| crystal | symmetry | case | method | remark | result | experiment |
|---|---|---|---|---|---|---|
| monoclinic Pt3SnSeS7 | Cm, No. 8 | - | HISS | - | theoretical maximum gap around the Fermi energy 1.690 eV; theoretical occupied-unoccupied gap 1.690 eV | - |
| stishovite (SiO2) | P42/mnm, No. 136 | H(O), doped with 25% hydrogen | r2SCAN | - | theoretical maximum gap around the Fermi energy 3.037 eV; theoretical occupied-unoccupied gap 0.000 eV | undoped SiO2 (P42/mnm): optical gap 8.75 eV (single crystal, 290 K, optical absorption threshold) |
| orthorhombic SrMg2CrN4 | Pmn21, No. 31 | - | DSH | - | theoretical maximum gap around the Fermi energy 3.697 eV; theoretical occupied-unoccupied gap 3.697 eV | - |
| monoclinic La2O3 | C2/m, No. 12 | N(O) (6-fold site), doped at 1 in 18, biaxially strained by -1% in the (11-20) plane | PBEsol | - | theoretical maximum gap around the Fermi energy 2.507 eV; theoretical occupied-unoccupied gap 0.290 eV | undoped La2O3 (P-3m1): band gap 6.0 eV |
| tetragonal Cd4ZnS4Te | I-4m2, No. 119 | - | HSE06 | - | theoretical maximum gap around the Fermi energy 1.273 eV; theoretical occupied-unoccupied gap 1.273 eV | - |
| GeS2 | I-42d | Te substituting for S, 3.12% Te | HISS | - | theoretical maximum gap around the Fermi energy 3.425 eV; theoretical occupied-unoccupied gap 3.425 eV | undoped GeS2 (amorphous): optical gap 3.2 eV (298 K, approximate) |
| trigonal CsKNaP | P-3m1, No. 164 | V(K)⁰, 32 atoms/cell | PBEsol | - | theoretical maximum gap around the Fermi energy 0.461 eV; theoretical occupied-unoccupied gap 0.000 eV | - |
| monoclinic ScSbO4 | P21/c, No. 14 | - | HSE06 | - | theoretical maximum gap around the Fermi energy 4.178 eV; theoretical occupied-unoccupied gap 4.178 eV | - |
| orthorhombic SrPtH4 | Immm, No. 71 | Cu(i)⁰, 36 atoms/cell | HSE06 | - | theoretical maximum gap around the Fermi energy 1.730 eV; theoretical occupied-unoccupied gap 0.000 eV | - |
| rhombohedral HgZnSeTe | R3m, No. 160 | - | N12-SX | - | theoretical maximum gap around the Fermi energy 0.548 eV; theoretical occupied-unoccupied gap 0.548 eV | - |
| HgIn4P4S | R3m | - | HSE06 | - | theoretical maximum gap around the Fermi energy 1.146 eV; theoretical occupied-unoccupied gap 1.146 eV | - |
| monoclinic Ge7S2Te5 | Cm, No. 8 | - | HSE06 | - | theoretical maximum gap around the Fermi energy 0.776 eV; theoretical occupied-unoccupied gap 0.776 eV | - |
| CdI2-type SiS2 | - | Fe(Si), substitution level 1/9 | DD-r²SCANH | doubtful | theoretical maximum gap around the Fermi energy 1.319 eV | - |
| orthorhombic Zn2InPN4 | Pmn21, No. 31 | Zr(In), substitution level 1/4 | r2SCAN | doubtful: the moment doesn't fit the electron count, so bands are partly filled on this k-mesh | theoretical maximum gap around the Fermi energy 2.060 eV; theoretical occupied-unoccupied gap 0.000 eV | - |
| monoclinic LiSb3O8 | P21/c, No. 14 | V(Li)⁰, 48 atoms/cell | HSE06 | - | theoretical maximum gap around the Fermi energy 2.833 eV; theoretical occupied-unoccupied gap 0.000 eV | - |
| rhombohedral ScO | R-3m, No. 166 | Ta(Sc) (6-fold site), doped with 12.5% tantalum | r²SCAN0+SOC | doubtful | theoretical maximum gap around the Fermi energy 0.881 eV; theoretical occupied-unoccupied gap 0.881 eV | - |